Computed values

tetragonal Cu3Ru (space group P4/mmm) by vdW-DF → cell volume per atom 13.2 Å^3/atom
hexagonal Ti2P (space group P-62m) by SevenNet-0 (machine-learned potential) → cell volume per atom 14.8 Å^3/atom
Ruddlesden–Popper potassium tetrafluoronickelate(II) by MACE-MPA-0 (machine-learned potential) → cell volume per atom 15.8 Å^3/atom; vs observed: volume = 14.99 Å³/atom (diffraction)
hexagonal Co6WTa (space group P-6m2) by PET-OMat-S (machine-learned potential) → cell volume per atom 11.8 Å^3/atom
BaSnZr2O6 (space group P4/mmm), at 8 GPa by PBEsol → cell volume per atom 13.8 Å^3/atom
tetragonal GaAuSeTe (space group P4mm) by r2SCAN → cell volume per atom 27.1 Å^3/atom
Co2Cu (space group I4/mmm) by EAM (force field) → cell volume per atom 11.4 Å^3/atom
cubic Ga2RhLi (space group Fm-3m) by PET-MAD-S 1.6 (machine-learned potential) → cell volume per atom 13.6 Å^3/atom; vs observed: volume = 13.55 Å³/atom (diffraction)
beta-magnesium silicide by PBEsol → cell volume per atom 21.0 Å^3/atom; vs observed: volume = 21.34 Å³/atom (diffraction)
trigonal ReMoS2Se2 (space group P3m1) by LDA → cell volume per atom 17.8 Å^3/atom
hexagonal MnCaS3 (space group P63mc) by PBE → cell volume per atom 20.5 Å^3/atom
cubic TaBe2 (space group Fd-3m), under 12 GPa pressure by PET-OMAD-S (machine-learned potential) → cell volume per atom 10.6 Å^3/atom
zinc blende ZnS by SevenNet-0 (machine-learned potential) → cell volume per atom 20.2 Å^3/atom; vs observed: volume = 19.09 Å³/atom (diffraction)
trigonal Bi5SbTe6 (space group P3m1) by GFN1-xTB (tight binding) → cell volume per atom 30.8 Å^3/atom
trigonal VGaC2 (space group P3m1), biaxial ε_∥ = +1%, (0001) plane by PET-OMAD-S (machine-learned potential) → cell volume per atom 12.0 Å^3/atom
tetragonal SeMoO6 (space group P4/mmm) by PBEsol+U → cell volume per atom 12.8 Å^3/atom
orthorhombic NbTaO5 (space group Cmcm), under 8 GPa pressure by rSCAN → cell volume per atom 15.9 Å^3/atom
monoclinic Cu4ClI3 (space group Cm), under 0.5 GPa pressure by GFN1-xTB (tight binding) → cell volume per atom 27.2 Å^3/atom
cubic MoPbO3, under 2 GPa pressure by PBE → cell volume per atom 12.9 Å^3/atom
orthorhombic mercury indium selenide (space group Aem2) by PBEsol → cell volume per atom 28.2 Å^3/atom; vs observed: HgIn2Se4 (I-4): volume = 28.00 Å³/atom (diffraction)
rutile SnO2 (space group P42/mnm) by PW91 → cell volume per atom 12.6 Å^3/atom; vs observed: volume = 11.92 Å³/atom (diffraction)
orthorhombic NiZnB (space group Pmn21) by SevenNet-l3i5 (machine-learned potential) → cell volume per atom 10.9 Å^3/atom
rhombohedral ZnPb3S4 (space group R-3m) by r²SCAN+SOC → cell volume per atom 23.6 Å^3/atom
rhombohedral PbMo6S8 (space group R-3) by GFN1-xTB (tight binding) → cell volume per atom 19.8 Å^3/atom; vs observed: volume = 18.63 Å³/atom (diffraction)
rhombohedral magnesium silicon nitride (space group R3m) by PBE+D3(BJ) → cell volume per atom 10.8 Å^3/atom
trigonal In2NAs (space group P3m1) by CHGNet 0.3.0 (machine-learned potential) (remark: doubtful: it relaxed to a cell whose proportions differ from the given one's by over 8%) → cell volume per atom 21.7 Å^3/atom
tetragonal SRO (space group I4/mcm) by RPBE → cell volume per atom 12.8 Å^3/atom; vs observed: SrRuO3 (Pnma): volume = 12.08 Å³/atom (diffraction)
Lu2NiSn3 (space group P63/mmc) by PBE → cell volume per atom 22.9 Å^3/atom
hexagonal magnesium sulfide (space group P63mc) by PET-OMat-S (machine-learned potential) → cell volume per atom 23.1 Å^3/atom; vs observed: MgS (Fm-3m): volume = 17.61 Å³/atom (diffraction)
monoclinic InB5N5P (space group Cm) by PET-MAD-S 1.6+D3(BJ) (machine-learned potential) → cell volume per atom 12.6 Å^3/atom
trigonal MgPb2Se2Te (space group P-3m1) by r2SCAN → cell volume per atom 28.1 Å^3/atom
Sr3TiRu2O9 (space group Cmmm), +1.5% uniaxial strain along [100] by SevenNet-0 (machine-learned potential) → cell volume per atom 12.5 Å^3/atom